First-principles data

Task: estimate the DD-RSH-CAM result for Sr₂Ba₂AsSbI₂ [P2/m] (with the lattice vectors of Ba₂Sr₂AsSbBr₂).
Answer: theoretical band gap 1.72 eV

Q: What does DD-r2SCANH give for BiPbO₂F [P2₁/m] (ε_[001] = +1.5%, uniaxial)?
A: The theoretical band gap is 4.04 eV.

Q: What does B3LYP give for In₂CdSiO₆ [R3] ((0001) biaxial strain, ε∥ = +2.25%, ε⊥ = 0)?
A: The theoretical band gap is 3.05 eV.

Q: What does HSE06 hybrid DFT give for AlTa₃C₂ MAX phase (ε_[1-100] = +0.5%, uniaxial)?
A: The theoretical band gap is 0.00 eV.

Q: What does HSE06 hybrid DFT give for Sb3Al2P3As2 [Imm2]?
A: The theoretical band gap is 0.00 eV.

Q: What does GW (G₀W₀@HSE06) give for CsHBrI [Pm]?
A: The theoretical band gap is 6.44 eV.

Q: What does r2SCAN meta-GGA give for Cu₂Sc [P6/mmm] (with the lattice vectors of ScZn₂)?
A: The theoretical band gap is 0.00 eV.

Task: estimate the HSE06 hybrid DFT result for ordered Ga₀.₂₅Al₀.₇₅Sb₀.₇₅As₀.₂₅ [Pmm2] ((100) in-plane biaxial strain of +1.5%).
Answer: theoretical band gap 1.11 eV

Q: What does rVV10 give for silver tetrathiotungstate (Ag₂WS₄) [I-42m] (with the lattice vectors of Ag₂WSe₄)?
A: The theoretical band gap is 1.26 eV.

In experiments on unstrained TaB2 (P6/mmm), the band gap is 0 eV (metallic, no gap).
Task: estimate the r2SCAN+rVV10 result for tantalum diboride (TaB₂) [Pmmn] (with the lattice vectors of WB₂).
Answer: theoretical band gap 0.00 eV

Task: estimate the HSE06 hybrid DFT result for CuLiO [I4/mmm].
Answer: theoretical band gap 2.29 eV

Q: What does RS-DDH give for Sr2MgB2S6 [C2/m]?
A: The theoretical band gap is 3.07 eV.

Task: estimate the r2SCAN meta-GGA result for CuNi [Pm-3m] (with the lattice vectors of PdCu).
Answer: theoretical band gap 0.00 eV

Task: estimate the r2SCAN+D4 result for Ga₂BaSe₄ [Cccm].
Answer: theoretical band gap 2.28 eV

Task: estimate the GLLB-SC result for TiGeO₄ [I-4m2] ((001) in-plane biaxial strain of +1%).
Answer: theoretical band gap 4.46 eV

Task: estimate the DD-RSH-CAM result for ordered In₀.₂₅Al₀.₇₅N [Pm] ((010) in-plane biaxial strain of -1%).
Answer: theoretical band gap 4.05 eV

Task: estimate the B1WC result for LuNaO₂ [P6₃/mmc] (ε_[1-100] = -1%, uniaxial).
Answer: theoretical band gap 5.06 eV

Q: What does DD-r2SCANH give for TaLuSe₄ [P2/c]?
A: The theoretical band gap is 1.23 eV.

Task: estimate the GW (G₀W₀@HSE06) result for TiAl₂MgO₆ [R3] (ε_[0001] = -2.4%, uniaxial).
Answer: theoretical band gap 6.36 eV

Task: estimate the DFT-LDA result for Ta2GaC MAX phase [P63/mmc] (+2.4% uniaxial strain along [1-100], other dimensions held).
Answer: theoretical band gap 0.00 eV

Task: estimate the HISS result for ZrV2S2Se4 [C2].
Answer: theoretical band gap 0.00 eV

Measurements on SnNaAs (P63mc) find a band gap of 0.65 eV (powder, diffuse reflectance).
Q: What does GGA-PBEsol give for SnNaAs [P3m1]?
A: The theoretical band gap is 0.31 eV.

Task: estimate the GGA-PBEsol result for Al₅P₂AsN₂ [I-4m2].
Answer: theoretical band gap 1.05 eV

Task: estimate the HISS result for ordered Cs₀.₅K₀.₅Na₀.₂₅Li₀.₇₅Te [Fmm2].
Answer: theoretical band gap 3.18 eV